Q: What does r2SCAN0 give for verneite (Na$_{2}$Ca$_{3}$Al$_{2}$F$_{14}$)?
A: The atomic volume is 12.5 A^3/atom.
In the lab, it shows a volume of 12.85 Å³/atom (diffraction).

Task: estimate the r²SCAN result for lanthanum cobalt oxyphosphide (LaCoPO) (P4/nmm, #129).
Answer: atomic volume 16.4 A^3/atom

Q: What does r²SCAN give for Rb2CoMnSe4 (C2)?
A: The atomic volume is 29.9 A^3/atom.

Task: estimate the r2SCANh result for CuCdO$_{2}$Br (Cmcm, #63).
Answer: atomic volume 16.3 A^3/atom

Task: estimate the GGA-PBE result for Rh$_{3}$Sn (I4/mmm, #139).
Answer: atomic volume 15.5 A^3/atom

Q: What does r²SCAN give for Ti4VN5 (I4/mmm)?
A: The atomic volume is 9.4 A^3/atom.

Q: What does r²SCAN give for Na2SrNiF6 (Pc)?
A: The atomic volume is 13.0 A^3/atom.

Q: What does GGA-PBE give for La2InSn2 (P4/mbm)?
A: The atomic volume is 30.8 A^3/atom.

Q: What does r2SCAN+rVV10 give for RbSmSe$_{2}$ (R$\bar{3}$m, #166)?
A: The atomic volume is 31.5 A^3/atom.
In the lab, RbSmSe2 (R-3m) shows a volume of 31.26 Å³/atom (153 K, diffraction).

Q: What does r²SCAN give for calcium nitride fluoride (Ca$_{2}$NF) (I4$_{1}$/amd, #141)?
A: The atomic volume is 15.3 A^3/atom.

Task: estimate the r²SCAN result for YCoSi$_{2}$ (Cmcm, #63).
Answer: atomic volume 16.1 A^3/atom

Q: What does GGA-PBE give for Ac$_{2}$O$_{2}$Se (I4/mmm, #139)?
A: The atomic volume is 23.0 A^3/atom.

Q: What does r²SCAN give for Sc$_{3}$Pb (Pm$\bar{3}$m, #221)?
A: The atomic volume is 23.6 A^3/atom.

Task: estimate the r²SCAN result for Hf$_{3}$TaFe$_{7}$Be (P3m1, #156).
Answer: atomic volume 13.8 A^3/atom

Q: What does GGA-PBE give for Ti2Nb7Ga (P4/mmm)?
A: The atomic volume is 17.6 A^3/atom.

Q: What does r²SCAN give for Cr$_{3}$CN (Cmcm, #63) (ISPIN = 1)?
A: The atomic volume is 8.7 A^3/atom.